Relaxed structures from a DFT study of interstitial Ru in PbS (Fm-3m)

They can include metastable forms and reference structures, such as a clean host or a free molecule. Learned potentials proposed many of the starting structures, and made any amorphous part.

A periodic cell (Pb64RuS64, charge +3, atomic moments summing to 0.8 μB), relaxed in r2SCAN+rVV10:
129
Lattice="-11.8838 0 11.8838 0 11.8838 11.8838 -11.8838 11.8838 0" pbc="T T T"
Pb -2.969 2.97 0.002
Pb -5.939 5.955 0.042
S -8.919 8.908 2.861
Pb -8.939 11.884 2.946
S -2.98 2.964 2.973
Pb -0.008 2.97 2.962
Pb -8.929 5.936 3.001
S -5.953 5.938 3.043
Pb -2.966 5.926 2.961
Pb -5.951 8.903 2.98
S -11.893 11.879 2.961
S -5.948 2.876 5.941
Pb -11.854 5.935 5.925
Pb -5.93 5.943 5.927
S -3.044 5.942 5.947
S -8.989 6.018 5.865
Pb -0.047 5.955 5.934
Pb -14.866 8.918 5.949
S -11.993 8.907 5.935
Pb -8.933 8.924 5.921
Pb -2.986 8.902 5.944
Pb -5.947 11.822 5.941
S -14.877 11.88 5.949
Pb -11.907 11.884 5.915
S -8.929 11.945 5.925
Pb -14.849 14.839 5.925
Pb -8.94 14.821 5.913
S -11.877 14.858 5.938
Pb -5.965 0.041 5.958
S -6.02 8.877 6.014
S -8.84 8.878 8.835
Pb -8.896 0.042 8.888
S -8.912 2.876 8.907
Pb -5.934 2.99 8.92
S -11.812 5.937 8.901
Pb -8.927 5.944 8.924
Pb -3.008 5.936 8.922
Pb -14.811 5.956 8.915
S -14.741 8.923 8.905
Pb -11.874 8.902 8.903
Pb -5.928 8.924 8.926
S -2.865 8.907 8.913
Pb -8.912 11.822 8.906
Pb -14.818 11.912 8.911
S -11.864 11.869 8.902
S -5.928 11.946 8.925
Pb -2.954 11.886 8.931
S -17.811 12.029 8.927
Pb -11.941 14.765 8.911
S -8.93 14.779 8.926
Pb -5.918 14.82 8.937
S -14.856 14.866 8.908
S -11.793 17.801 8.917
S -5.869 6.018 8.985
Pb -17.655 9.139 9.083
Pb -9.13 17.507 9.125
S -8.907 5.941 11.81
Pb -5.931 5.936 11.846
S -8.921 17.802 11.789
S -11.88 2.964 11.874
S -14.868 5.942 11.87
Pb -11.893 5.926 11.888
Pb -20.788 8.918 11.871
Pb -14.817 8.902 11.921
S -11.885 8.901 11.879
Pb -8.91 8.902 11.868
S -20.789 11.879 11.861
Pb -17.827 11.912 11.92
S -14.852 11.878 11.886
Pb -11.898 11.869 11.893
S -8.907 11.869 11.861
Pb -5.923 11.885 11.899
S -2.966 11.879 11.887
Pb 0 11.88 11.878
Pb -20.813 14.839 11.888
Pb -14.845 14.83 11.893
S -11.886 14.844 11.88
Pb -8.918 14.763 11.936
S -17.83 14.866 11.882
S -5.945 14.86 11.871
S -14.86 17.824 11.878
Pb -11.94 17.812 11.936
Pb -14.839 20.813 11.899
S -11.883 20.781 11.876
S -17.832 8.924 11.997
S -5.941 8.907 11.989
S -8.911 8.924 14.737
Pb -8.92 5.955 14.807
Pb -11.928 8.903 14.81
Pb -14.845 11.869 14.839
S -11.891 11.879 14.847
Pb -8.917 11.911 14.811
Pb -17.827 14.765 14.798
Pb -11.899 14.83 14.838
Pb -5.931 14.839 14.843
Pb -14.801 17.812 14.798
Pb -11.905 20.813 14.832
S -11.874 5.942 14.863
S -14.859 8.901 14.853
Pb -5.956 8.92 14.861
S -17.836 11.869 14.873
S -5.954 11.878 14.874
Pb -2.976 11.88 14.853
S -14.858 14.844 14.852
S -20.799 14.858 14.86
S -8.914 14.867 14.851
S -17.821 17.802 14.944
S -11.883 17.824 14.855
S -14.861 20.781 14.855
Pb -9.088 9.137 17.649
Pb -17.612 17.506 17.608
S -20.888 18.031 17.732
S -12.002 8.924 17.827
S -14.876 11.87 17.83
Pb -11.926 11.911 17.821
S -8.929 12.027 17.808
S -17.812 14.778 17.807
Pb -14.802 14.763 17.82
S -11.887 14.866 17.824
Pb -8.925 14.871 17.812
S -14.948 17.803 17.817
S -18.083 20.524 18.078
Ru -19.312 18.829 19.31
S -20.544 20.524 20.539
Pb -11.878 8.919 20.782
S -11.864 11.878 20.784
Pb -11.895 14.839 20.807
S -14.866 14.859 20.793
S -17.735 18.029 20.885

A periodic cell (Pb64RuS64, charge +2), relaxed in r2SCAN+rVV10:
129
Lattice="-11.8838 0 11.8838 0 11.8838 11.8838 -11.8838 11.8838 0" pbc="T T T"
Pb -5.855 2.971 3.02
S -2.963 2.967 2.952
S -5.934 5.941 2.974
Pb -8.904 5.98 3.023
S -8.905 8.9 2.969
Pb -14.858 11.869 2.994
Pb -8.919 11.878 2.958
S -11.881 11.882 3.082
S -11.912 14.852 5.808
S -5.962 2.973 5.928
Pb -2.988 2.977 5.927
Pb -11.896 5.963 5.935
Pb -5.917 5.955 5.938
S -2.967 5.95 5.945
S -11.872 8.922 5.933
Pb -8.904 8.874 5.902
S -5.934 8.916 5.942
Pb -17.814 11.878 5.944
Pb -8.948 14.865 5.928
Pb -8.912 2.983 5.975
S -8.909 5.956 5.952
Pb -14.844 8.923 5.953
S -14.843 11.899 5.969
Pb -11.878 11.907 5.987
S -8.876 11.892 6.096
Pb -8.595 11.699 8.747
S -9.007 3.059 8.816
Pb -12.027 14.966 8.799
S -9.144 14.982 8.781
Pb -5.948 2.98 8.911
Pb -8.915 5.912 8.912
S -5.944 5.949 8.915
Pb -14.852 5.956 8.902
S -11.869 6.04 8.921
Pb -2.986 5.965 8.919
Pb -17.811 8.907 8.909
S -14.858 8.933 8.921
Pb -5.855 8.86 8.918
S -2.969 8.926 8.915
Pb -11.875 8.958 8.934
S -8.893 9.035 8.907
S -17.742 11.889 8.909
Pb -14.879 11.909 8.948
S -5.869 11.868 8.885
S -15.012 14.867 8.896
Pb -8.941 17.844 8.913
S -11.892 17.936 8.928
S -11.66 12.08 9.138
Ru -9.922 13.357 10.402
S -11.656 14.664 11.652
S -11.853 2.9 11.788
Pb -14.795 2.974 11.893
Pb -8.921 2.982 11.904
S -8.921 5.849 11.887
S -14.854 5.933 11.885
Pb -11.873 5.938 11.879
Pb -17.741 5.995 11.89
S -11.887 8.809 11.869
Pb -20.798 8.939 11.902
S -17.823 8.912 11.884
Pb -14.87 8.895 11.89
Pb -8.939 8.896 11.898
S -5.929 8.924 11.887
Pb -17.843 11.881 11.896
S -15.021 11.875 11.906
Pb -5.948 11.865 11.911
S -3.061 11.877 11.904
Pb -14.876 14.836 11.865
S -17.742 14.855 11.871
S -5.865 14.878 11.896
S -8.895 17.698 11.899
Pb -17.81 17.832 11.901
S -14.859 17.809 11.879
Pb -11.878 17.79 11.873
S -11.866 20.703 11.876
Pb -14.854 20.789 11.906
Pb -11.909 23.75 11.912
S -20.902 11.789 12.005
Pb -12.035 11.783 12.001
S -9.151 11.752 12.041
Pb -8.599 15.031 12.067
S -8.884 14.847 14.722
S -5.947 11.879 14.84
Pb -23.756 14.846 14.838
S -20.798 14.838 14.756
S -14.848 14.846 14.827
Pb -11.874 14.842 14.816
S -11.875 5.948 14.871
Pb -14.838 5.953 14.869
Pb -17.8 8.904 14.866
S -14.847 8.911 14.855
Pb -11.876 8.89 14.879
S -8.91 8.904 14.854
S -17.841 11.884 14.85
Pb -14.874 11.886 14.885
Pb -8.948 11.876 14.887
Pb -17.808 14.867 14.864
Pb -20.784 17.825 14.86
S -17.821 17.82 14.851
Pb -14.842 17.823 14.856
S -11.874 17.824 14.862
Pb -17.817 20.794 14.863
S -14.85 20.791 14.859
Pb -11.894 20.786 14.871
S -11.904 11.889 14.983
S -11.887 14.861 17.707
Pb -11.879 5.973 17.806
Pb -14.839 8.909 17.821
S -11.873 8.91 17.81
Pb -17.743 11.887 17.777
S -14.841 11.893 17.848
Pb -11.877 11.9 17.842
S -17.842 14.862 17.827
Pb -14.854 14.877 17.819
S -20.798 17.834 17.836
Pb -17.819 17.833 17.828
S -14.854 17.836 17.824
Pb -20.785 20.801 17.834
S -17.822 20.808 17.832
S -8.912 11.902 17.94
Pb -14.797 11.886 20.807
Pb -17.826 14.877 20.779
S -14.944 14.862 20.782
Pb -11.905 14.881 20.771
S -17.817 17.819 20.795
Pb -23.756 20.809 20.811
S -20.806 20.888 20.804
Pb -20.8 23.759 20.797
S -11.857 11.958 20.886

A periodic cell (Pb27RuS27, charge +2), relaxed in r2SCAN+rVV10 with forces of up to 0.12 eV/Å left:
55
Lattice="8.9129 0 -8.9129 0 8.9129 -8.9129 8.9129 8.9129 0" pbc="T T T"
Pb 11.805 8.931 -14.856
Pb 9.03 11.781 -14.941
Pb 17.777 14.825 -14.872
S 8.908 8.746 -14.836
S 12.03 11.897 -14.823
Pb 14.823 11.933 -14.828
S 14.765 14.78 -14.756
S 8.711 12.163 -12.067
Pb 11.855 5.999 -11.876
S 11.888 8.947 -11.867
Pb 8.918 8.968 -11.88
Pb 14.859 8.963 -11.897
S 5.909 9.108 -11.862
Pb 11.886 11.925 -11.89
Pb 17.772 11.927 -11.892
S 14.79 12.031 -11.942
S 12.047 14.87 -11.854
Pb 14.832 14.879 -11.928
S 9.009 6.128 -11.752
Pb 9.034 14.971 -11.817
S 8.883 2.964 -9.029
S 5.894 11.884 -9.013
Pb 5.945 2.979 -8.895
Pb 11.801 2.972 -8.884
S 11.901 5.944 -8.868
Pb 8.905 5.964 -8.918
Pb 14.822 5.981 -8.923
S 2.959 8.922 -8.895
Pb 5.905 8.934 -8.912
S 8.9 8.91 -8.902
Pb 11.86 8.921 -8.929
S 14.845 8.922 -8.89
Pb 17.771 8.913 -8.933
Pb 8.918 11.87 -8.934
S 11.86 11.895 -8.891
Pb 11.777 14.863 -8.947
S 5.942 5.955 -8.791
S 8.911 14.832 -8.782
Pb 5.622 6.105 -6.138
Pb 5.955 0.029 -5.954
S 6.179 2.88 -6.035
Pb 8.906 8.873 -5.968
S 9.013 11.729 -6.048
Pb 11.854 11.846 -5.987
Pb 11.849 5.947 -5.95
S 2.887 5.969 -5.926
S 5.918 8.791 -5.926
S 11.895 8.916 -5.918
S 8.686 5.695 -5.744
Ru 6.941 4.514 -4.386
Pb 11.792 8.91 -2.981
S 8.904 9.103 -2.98
S 2.886 2.975 -2.921
Pb 5.608 2.837 -2.77
S 6.128 6.163 -2.814

A periodic cell (Pb64RuS64, charge +2), relaxed in r2SCAN+rVV10:
129
Lattice="-11.8838 0 11.8838 0 11.8838 11.8838 -11.8838 11.8838 0" pbc="T T T"
Pb -0.004 0.001 0.007
Pb -8.926 8.931 0.005
S -2.936 2.981 2.844
Pb -5.893 2.972 2.939
Pb -2.968 5.936 3.009
Pb -11.888 8.93 2.957
S -8.906 8.92 2.97
S -11.877 11.889 2.971
Pb -8.925 11.882 2.961
S -5.958 5.943 3.106
S -5.691 2.851 5.786
Pb -6.245 6.129 5.761
Pb -14.691 14.762 5.828
S -8.981 5.97 5.93
S -5.946 8.796 5.931
S -11.872 8.911 5.941
Pb -8.986 8.973 5.937
Pb -17.786 11.878 5.93
Pb -11.855 11.875 5.938
S -8.902 11.888 5.943
S -11.705 14.853 5.918
Pb -14.854 8.917 5.95
Pb -2.968 8.883 5.955
S -14.837 11.789 5.956
Pb -11.85 17.812 5.963
S -3.188 5.76 6.175
Ru -4.922 4.453 7.429
S -15.069 15.058 8.69
S -8.975 2.959 8.942
Pb -14.821 5.969 8.938
S -11.783 5.955 8.925
Pb -8.9 5.969 8.931
Pb -11.873 8.931 8.924
S -8.912 8.91 8.916
Pb -5.901 8.94 8.914
S -14.859 9.016 8.907
S -2.952 9.028 8.899
Pb -14.85 11.932 8.893
S -11.87 11.91 8.905
Pb -8.914 11.884 8.92
S -17.835 12.014 8.919
S -5.92 11.983 8.907
Pb -11.846 14.884 8.879
S -8.986 14.864 8.918
S -11.713 17.843 8.928
S -5.699 6.079 9.048
Pb -14.698 17.94 9.027
Pb -18.13 14.676 9.082
S -17.852 14.871 11.732
Pb -14.849 14.883 11.843
S -5.931 14.88 11.77
Pb -14.848 2.992 11.87
S -11.886 2.984 11.861
Pb -8.983 2.98 11.935
Pb -11.873 5.968 11.889
S -8.885 5.955 11.883
S -17.818 8.933 11.877
Pb -14.831 8.939 11.894
S -11.873 8.927 11.885
Pb -8.908 8.926 11.883
S -5.93 8.928 11.876
Pb -2.964 8.949 11.907
S -20.793 11.893 11.884
Pb -17.823 11.851 11.926
S -14.854 11.899 11.891
Pb -11.882 11.899 11.873
S -8.904 11.901 11.879
Pb -5.94 11.894 11.88
S -2.97 11.889 11.898
S -11.884 14.874 11.856
Pb -8.913 14.854 11.883
Pb -17.778 17.844 11.901
Pb -11.855 17.836 11.9
S -8.882 17.834 11.897
S -11.877 20.809 11.881
S -14.84 5.955 12.006
S -14.817 17.829 12.021
S -14.844 14.855 14.747
Pb -11.85 2.979 14.826
Pb -8.921 5.961 14.848
S -14.852 8.914 14.848
Pb -17.822 8.959 14.805
Pb -14.831 11.877 14.839
Pb -8.908 11.889 14.848
Pb -2.964 11.867 14.831
Pb -11.868 14.845 14.835
Pb -8.987 17.833 14.806
S -14.852 20.807 14.84
S -11.878 5.939 14.88
Pb -11.884 8.916 14.854
S -8.904 8.914 14.86
Pb -5.942 8.922 14.851
S -17.819 11.88 14.857
S -11.875 11.884 14.851
S -5.931 11.886 14.855
S -20.769 14.862 14.859
Pb -17.808 14.855 14.871
S -8.895 14.857 14.87
Pb -14.855 17.823 14.872
S -11.878 17.828 14.873
S -17.814 17.816 14.959
S -17.709 14.769 17.708
S -11.867 8.903 17.831
Pb -8.918 8.928 17.81
S -14.859 11.799 17.832
Pb -17.812 11.92 17.812
Pb -11.873 11.884 17.805
S -8.912 11.902 17.823
Pb -14.818 14.843 17.802
Pb -8.896 14.845 17.801
Pb -20.769 14.86 17.815
S -11.781 14.856 17.807
S -20.869 17.831 17.838
Pb -17.806 17.848 17.809
Pb -11.933 17.836 17.818
S -17.804 20.714 17.826
S -14.874 17.764 17.923
S -14.87 14.934 20.71
Pb -11.855 8.94 20.791
Pb -8.986 11.836 20.793
Pb -14.852 11.899 20.785
S -11.875 11.903 20.795
Pb -17.81 14.852 20.8
Pb -11.928 14.861 20.789
Pb -20.777 17.84 20.8
S -20.785 20.808 20.795
Pb -17.811 20.773 20.798
S -17.718 17.923 20.897
Pb -17.816 17.844 23.735

A periodic cell (Pb64RuS64, charge +2), relaxed in r2SCAN+rVV10:
129
Lattice="-11.8838 0 11.8838 0 11.8838 11.8838 -11.8838 11.8838 0" pbc="T T T"
S -5.951 5.937 2.915
S -2.988 2.959 2.991
S -8.952 8.913 2.967
S -11.864 11.908 2.991
Pb -2.972 0.111 3.081
Pb -11.783 8.917 3.071
S -5.958 2.957 5.919
Pb -2.979 2.955 5.93
S -8.945 5.935 5.909
Pb -5.991 5.906 5.891
S -3.01 5.941 5.899
S -11.89 8.913 5.901
Pb -8.938 8.911 5.916
S -5.962 8.896 5.896
S -14.87 11.892 5.919
S -8.921 11.876 5.933
Pb -8.925 14.85 5.929
S -11.899 14.86 5.931
Pb -14.863 8.916 6.047
Pb -11.866 11.91 5.951
Pb -3.031 5.814 8.776
S -6.023 5.886 8.833
Pb -6.087 8.867 8.767
Pb -5.985 2.926 8.868
S -8.934 2.957 8.897
S -11.94 5.938 8.905
Pb -8.963 5.907 8.863
Pb -14.865 5.952 8.92
Pb -17.822 8.906 8.914
Pb -11.891 8.919 8.922
S -8.958 8.897 8.893
S -5.954 11.844 8.9
S -17.848 11.85 8.891
Pb -14.858 11.886 8.929
S -11.907 11.878 8.92
Pb -8.92 11.894 8.914
S -14.881 14.824 8.916
S -8.928 14.847 8.897
Pb -5.965 14.847 8.889
Pb -11.882 14.855 8.917
S -11.946 17.827 8.905
Pb -8.924 17.808 8.887
S -14.877 8.909 9.056
S -2.986 8.909 9.151
Ru -3.843 8.031 11.008
Pb -6.078 5.812 11.823
S -8.957 5.941 11.845
S -11.732 8.891 11.823
S -3.065 12.163 11.79
S -11.587 20.716 11.761
Pb -11.773 0.111 11.883
S -11.862 2.959 11.867
Pb -8.924 2.954 11.875
Pb -14.85 3.071 11.887
Pb -17.818 5.951 11.873
Pb -11.882 5.961 11.882
S -14.869 6.071 11.871
Pb -20.691 8.916 11.875
S -17.681 8.906 11.859
Pb -14.832 8.925 11.907
Pb -8.94 8.911 11.871
S -5.702 8.905 11.866
S -20.819 11.891 11.867
Pb -17.81 11.885 11.879
Pb -11.849 11.918 11.887
S -8.947 11.886 11.867
S -14.885 12.01 11.853
Pb -5.914 11.968 11.875
S -17.822 14.82 11.856
Pb -14.863 14.818 11.875
S -11.877 14.835 11.867
Pb -8.92 14.847 11.876
S -5.939 14.857 11.867
S -8.917 17.823 11.861
Pb -11.798 17.862 11.875
S -14.855 18.065 11.886
Pb -14.207 21.432 12.529
S -11.9 5.951 14.84
Pb -17.816 8.919 14.846
S -8.966 8.909 14.84
S -17.819 11.878 14.832
Pb -8.912 11.882 14.847
S -5.92 11.881 14.836
S -20.808 14.859 14.84
S -8.928 14.851 14.841
Pb -5.963 14.853 14.848
S -17.834 17.826 14.794
Pb -8.918 17.808 14.845
S -11.891 17.853 14.848
Pb -8.92 5.949 14.854
Pb -14.858 5.961 14.857
Pb -11.856 8.924 14.882
Pb -20.787 11.91 14.872
Pb -14.851 11.918 14.889
S -11.875 11.899 14.864
S -14.872 14.836 14.861
Pb -23.745 14.868 14.877
Pb -17.821 14.855 14.855
Pb -11.888 14.866 14.85
Pb -14.863 17.861 14.94
Pb -17.801 20.787 14.924
S -14.915 8.893 15.004
S -14.978 20.717 15.149
Pb -11.885 5.95 17.818
Pb -14.868 8.912 17.796
S -11.901 8.91 17.773
Pb -8.932 8.911 17.807
Pb -17.825 11.893 17.818
S -14.871 11.886 17.792
Pb -11.892 11.882 17.826
S -8.927 11.877 17.81
Pb -5.967 11.882 17.817
S -17.841 14.846 17.809
Pb -14.862 14.847 17.817
Pb -8.936 14.84 17.803
S -11.898 14.851 17.811
S -20.822 17.821 17.8
Pb -17.852 17.809 17.814
S -14.877 17.822 17.823
Pb -11.893 17.808 17.82
S -17.848 20.79 17.815
S -11.902 11.882 20.819
Pb -8.92 11.883 20.771
Pb -14.862 11.968 20.823
S -14.87 14.86 20.798
Pb -11.889 14.854 20.775
S -17.869 17.804 20.754
Pb -23.697 20.787 20.821
S -20.806 20.791 20.776

A periodic cell (Pb27RuS27, charge +4, atomic moments summing to 1.6 μB), relaxed in r2SCAN+rVV10 with forces of up to 0.13 eV/Å left:
55
Lattice="8.9129 0 -8.9129 0 8.9129 -8.9129 8.9129 8.9129 0" pbc="T T T"
Pb 11.969 11.923 -17.772
S 8.77 8.742 -14.95
S 12.001 12.078 -14.914
S 14.838 14.849 -14.86
Pb 11.957 14.904 -14.854
Pb 14.863 17.814 -14.855
Pb 8.937 11.889 -14.827
S 8.917 5.924 -11.879
Pb 6 5.995 -11.854
Pb 11.986 6.015 -11.853
S 5.988 8.934 -11.936
Pb 8.989 8.926 -11.855
Pb 6.051 11.923 -11.851
Pb 11.94 11.895 -11.866
S 14.975 11.897 -11.857
S 11.908 14.803 -11.888
Pb 8.981 14.869 -11.88
S 9.007 11.891 -11.814
S 11.921 8.926 -11.735
Pb 3.257 8.631 -11.645
Pb 8.678 3.289 -11.521
S 8.912 8.94 -9.058
S 14.863 8.944 -8.98
S 11.909 11.903 -9.028
S 8.948 14.847 -8.961
S 8.913 2.996 -8.852
S 5.964 5.954 -8.934
S 11.904 5.953 -8.943
Pb 0.016 8.885 -8.873
Pb 5.989 8.926 -8.862
Pb 11.968 8.916 -8.891
S 5.975 11.891 -8.916
Pb 8.959 11.899 -8.915
Pb 6.002 14.874 -8.887
Pb 5.96 2.996 -8.845
Pb 3.027 5.985 -8.841
Pb 8.974 5.993 -8.833
S 2.95 8.944 -8.822
Pb 3.179 3.179 -6.181
Pb 8.81 8.732 -6.148
Pb 0.021 5.929 -5.95
S 5.853 8.936 -5.974
Pb 5.98 11.932 -5.97
S 6.057 2.955 -5.912
S 8.905 5.767 -5.943
Pb 5.984 5.961 -5.914
S 2.94 6.11 -5.936
Pb 3.026 8.948 -5.942
S 9.134 11.561 -5.704
S 11.643 9.256 -5.598
Ru 10.392 10.603 -3.95
S 8.938 8.94 -3.19
S 3.097 3.043 -3.115
S 5.968 5.935 -2.994
Pb 5.997 8.925 -2.951

A periodic cell (Pb64RuS64, charge +1, atomic moments summing to 0.8 μB), relaxed in r2SCAN+rVV10:
129
Lattice="-11.8838 0 11.8838 0 11.8838 11.8838 -11.8838 11.8838 0" pbc="T T T"
S -2.964 3.011 2.826
S -8.881 8.918 2.979
Pb -6.044 9.006 2.965
S -11.893 11.835 2.988
Pb -8.916 11.883 2.971
Pb -11.818 14.78 3.009
S -6.257 5.85 3.086
Ru -2.249 4.873 3.959
S -2.921 6.046 5.83
S -5.879 2.978 5.937
Pb -5.989 5.932 5.933
S -5.938 8.922 5.918
S -14.827 11.902 5.92
S -8.89 11.874 5.947
Pb -8.906 2.962 5.953
S -8.91 5.937 5.966
S -11.874 8.883 5.952
Pb -8.912 8.904 5.957
Pb -11.847 11.848 5.969
Pb -5.933 11.885 5.95
S -11.813 14.8 6.011
Pb -8.884 14.828 5.968
Pb -11.811 17.801 6.031
Pb -14.818 14.734 6.069
Pb -11.875 2.965 8.914
S -8.893 2.964 8.928
Pb -5.951 2.981 8.913
Pb -8.919 5.942 8.924
S -14.848 8.931 8.935
Pb -11.87 8.905 8.922
S -8.903 8.911 8.924
Pb -5.946 8.916 8.902
S -2.966 8.926 8.938
Pb -0.012 8.922 8.917
Pb -20.799 11.881 8.917
S -17.821 11.889 8.916
Pb -14.85 11.874 8.916
S -11.875 11.871 8.93
Pb -8.898 11.872 8.921
S -5.934 11.885 8.918
Pb -11.844 14.831 8.947
S -14.823 14.873 8.909
S -8.884 14.851 8.933
Pb -14.84 17.829 8.922
Pb -8.915 17.826 8.921
S -11.881 5.935 8.956
S -5.944 5.944 8.956
S -11.882 17.815 8.982
S -14.759 5.868 11.623
Pb -14.863 8.992 11.797
S -14.82 17.814 11.789
Pb -6.05 17.832 11.789
S -11.878 2.962 11.911
Pb -8.918 2.978 11.885
Pb -11.93 5.921 11.867
S -8.881 5.936 11.9
Pb -5.976 5.951 11.861
S -17.846 8.929 11.864
S -11.913 8.919 11.89
Pb -8.93 8.905 11.887
S -5.959 8.925 11.869
Pb -2.987 8.935 11.852
S -20.794 11.884 11.892
Pb -17.852 11.895 11.86
S -14.849 11.868 11.853
Pb -11.874 11.878 11.89
S -8.905 11.879 11.888
Pb -5.945 11.893 11.879
S -2.965 11.871 11.865
Pb -0.014 11.878 11.878
Pb -8.918 14.839 11.892
S -17.818 14.861 11.879
Pb -14.858 14.875 11.88
S -11.885 14.856 11.921
S -5.946 14.877 11.878
Pb -11.92 17.827 11.89
S -8.89 17.823 11.889
S -11.898 20.788 11.894
Pb -15.481 6.497 14.291
Pb -5.982 8.937 14.842
Pb -17.842 14.871 14.847
S -14.836 14.957 14.82
Pb -14.895 17.845 14.823
Pb -14.846 23.737 14.848
Pb -11.928 8.935 14.873
S -8.874 8.903 14.863
S -14.757 9.159 14.934
S -17.851 11.86 14.86
S -11.89 11.86 14.864
Pb -8.917 11.868 14.855
S -5.956 11.859 14.86
Pb -14.862 11.972 14.853
S -8.907 14.836 14.867
S -20.746 14.854 14.878
Pb -11.9 14.855 14.859
Pb -6.003 14.868 14.861
Pb -20.805 17.818 14.866
S -18.023 17.801 14.904
S -12.051 17.803 14.896
Pb -9.043 17.821 14.86
Pb -11.914 20.797 14.854
S -14.826 20.853 14.869
S -12.253 5.863 14.981
S -14.835 17.865 17.714
S -11.868 8.904 17.837
Pb -8.914 8.915 17.815
Pb -14.853 8.974 17.799
S -14.839 11.949 17.814
Pb -11.879 11.888 17.832
S -8.896 11.881 17.834
Pb -5.952 11.884 17.813
S -17.788 14.861 17.817
Pb -14.849 14.863 17.807
S -11.838 14.851 17.85
S -20.752 17.813 17.84
Pb -17.839 17.83 17.81
Pb -11.901 17.82 17.825
S -17.811 20.805 17.812
Pb -14.858 20.791 17.8
S -14.834 14.864 20.727
Pb -14.862 17.824 20.699
Pb -14.852 11.887 20.785
S -11.879 11.881 20.808
Pb -17.816 14.843 20.787
S -17.836 17.829 20.835
S -20.792 20.791 20.8
Pb -17.849 20.82 20.782
Pb -14.86 14.874 23.68
Pb -20.82 20.814 23.748

A periodic cell (Pb27RuS27, charge +1, atomic moments summing to 0.8 μB), relaxed in r2SCAN+rVV10 with forces of up to 0.35 eV/Å left:
55
Lattice="8.9129 0 -8.9129 0 8.9129 -8.9129 8.9129 8.9129 0" pbc="T T T"
Pb 8.897 8.918 -17.782
Pb 11.874 11.878 -17.811
S 8.896 8.778 -14.826
Pb 5.959 8.932 -14.818
Pb 11.922 8.936 -14.825
S 12.009 11.914 -14.849
Pb 14.893 11.949 -14.823
Pb 17.812 14.831 -14.838
Pb 11.889 14.889 -14.804
S 14.794 15.042 -14.776
Pb 9.087 11.712 -14.689
S 14.843 11.906 -11.973
S 5.934 8.924 -11.853
S 11.881 8.925 -11.884
Pb 14.878 8.94 -11.862
Pb 8.929 8.973 -11.881
Pb 5.956 11.896 -11.863
S 11.9 14.857 -11.883
Pb 8.932 2.967 -11.803
Pb 5.922 5.96 -11.824
S 8.956 5.992 -11.77
Pb 2.985 8.927 -11.846
S 8.895 11.902 -11.775
Pb 11.919 11.911 -11.85
Pb 8.902 14.863 -11.829
Pb 9.208 6.215 -9.15
S 5.836 11.748 -9.027
Pb 14.756 11.799 -8.956
S 8.783 2.847 -8.889
S 5.892 5.743 -8.855
Pb 2.987 5.93 -8.87
S 11.866 5.972 -8.942
S 14.839 8.747 -8.885
S 8.932 8.842 -8.913
S 2.958 8.912 -8.905
Pb 5.926 8.896 -8.892
Pb 11.948 8.977 -8.88
S 11.727 11.887 -8.899
Pb 5.982 14.836 -8.878
Pb 8.896 11.911 -8.841
S 8.879 14.764 -8.791
Ru 7.786 4.71 -7.519
S 6.198 3.287 -6.107
Pb 2.964 2.983 -5.889
S 2.848 5.958 -5.943
Pb 8.94 8.915 -5.866
S 11.869 8.925 -5.943
S 5.934 9.108 -5.922
S 9.055 11.832 -5.879
S 8.872 5.92 -5.759
Pb 5.828 6.11 -5.846
S 2.949 2.972 -2.954
Pb 3.037 5.963 -2.997
S 5.955 5.962 -2.867
S 8.908 8.94 -2.95
